Calculated properties

We ran PBE0@PBE on ordered GaTe0.25Se0.5S0.25 (P3m1) (+1% uniaxial strain along [11-20], other dimensions held) and found that its calculated electronic band gap is 1.63 eV.

Measurements on unstrained ZnF2 (P42/mnm) find a band gap of 7.0 eV. We ran PBE0@PBE on rutile zinc(II) fluoride (P4_2/mnm) (+2.4% biaxial strain in the (001) plane) and found that its calculated electronic band gap is 6.79 eV.

We ran DFT (PBEsol) on ordered CoGe0.5Si0.5 (P2_1) (+2.4% uniaxial strain along [001], other dimensions held) and found that its calculated electronic band gap is 0.00 eV.

We ran HSE06 hybrid DFT on cristobalite-like boron orthophosphate (-1.5% uniaxial strain along [110]) and found that its calculated electronic band gap is 9.26 eV.

We ran DFT (PBE) on Pb1 S1 Se1 Zn1 (R3m) (on the lattice of CdZnSSe) and found that its calculated electronic band gap is 0.17 eV.

In the lab, LiNbO3 (R3c) shows an optical gap of 3.72 eV (single crystal, undoped). When paraelectric lithium metaniobate (R-3c) is calculated with vdW-DF-C09, the calculated electronic band gap is 2.43 eV.

Measurements on MoSe1.5Te0.5 (alloy, P63/mmc) find an optical gap of 1.42 eV (1 layer, photoluminescence peak). We ran r2SCAN meta-GGA on ordered MoSe1.5Te0.5 (P3m1) (-1.5% biaxial strain in the (0001) plane) and found that its calculated electronic band gap is 0.74 eV.

Measurements on unstrained LiCl (Fm-3m) find a band gap of 9.4 eV. We ran GW (G₀W₀@PBE) on B1 lithium chloride (-2% biaxial strain in the (001) plane) and found that its calculated electronic band gap is 9.18 eV.